Computed values

Al2CS (space group P3m1) | MACE-MPA-0+D3(BJ) (machine-learned potential) | compression modulus: 109 GPa
Hf2CoAuSn2 (space group R3m) | MACE-MPA-0 (machine-learned potential) | compression modulus: 128 GPa
SnGeSi14 (space group Cm) | GFN1-xTB (tight binding) | compression modulus: 82 GPa
GaBP2 (space group P3m1) | PBEsol | compression modulus: 112 GPa
ScNi6C2S2 (space group Pm) | PET-OMat-S (machine-learned potential) | compression modulus: 78 GPa
Sb5As3 (space group R3m) | SevenNet-l3i5 (machine-learned potential) | compression modulus: 33 GPa
In2Al8P5Sb4As (space group Cm) | MACE-MPA-0 (machine-learned potential) | compression modulus: 68 GPa
Bi2Te3 (space group R-3m) | LDA | compression modulus: 45 GPa [measured: bulk modulus = 28.1 GPa (powder, equation-of-state fit below 3.2 GPa)]
Al2InGa2P5 (space group Imm2) | PET-OMAD-S (machine-learned potential) | compression modulus: 77 GPa
Ti2As2O (space group Cmcm) | MACE-MPA-0 (machine-learned potential) | compression modulus: 37 GPa
Rh2CoNi2Al5 (space group C2/m) | PET-OMat-S (machine-learned potential) | compression modulus: 170 GPa
CuAgI2 (space group P-4m2) | PBEsol | compression modulus: 41 GPa
SnGe4Se2Te3 (space group Cm) | PET-OMat-S (machine-learned potential) | compression modulus: 30 GPa
Na4Bi3SbSe8 (space group R-3m) | MACE-MPA-0 (machine-learned potential) | compression modulus: 34 GPa
SnSiO4 (space group C222_1) | PBEsol | compression modulus: 10 GPa
cubic diamond (C) | revPBE | compression modulus: 434 GPa [measured: bulk modulus = 443 GPa (diamond)]
Sn3S4Se2 (space group C2/m) | PET-MAD-S 1.6+D3(BJ) (machine-learned potential) | compression modulus: 37 GPa
InGaPAs (space group Pmm2) | PET-OMAD-S+D3(BJ) (machine-learned potential) | compression modulus: 69 GPa
MnZnS2 (space group P4/mmm) | LDA | compression modulus: 89 GPa
In2GaSb3 (space group Imm2) | PET-MAD-S 1.6 (machine-learned potential) | compression modulus: 44 GPa
CaAgAs (space group P-62m) | SevenNet-0 (machine-learned potential) | compression modulus: 54 GPa
In3GaSb4 (space group P-43m) | PET-OMAD-S (machine-learned potential) | compression modulus: 42 GPa
MgCdZnO3 (space group P3m1) | PBE | compression modulus: 108 GPa
Tl2SrPbI6 (space group C2/m) | PET-MAD-S 1.6 (machine-learned potential) | compression modulus: 16 GPa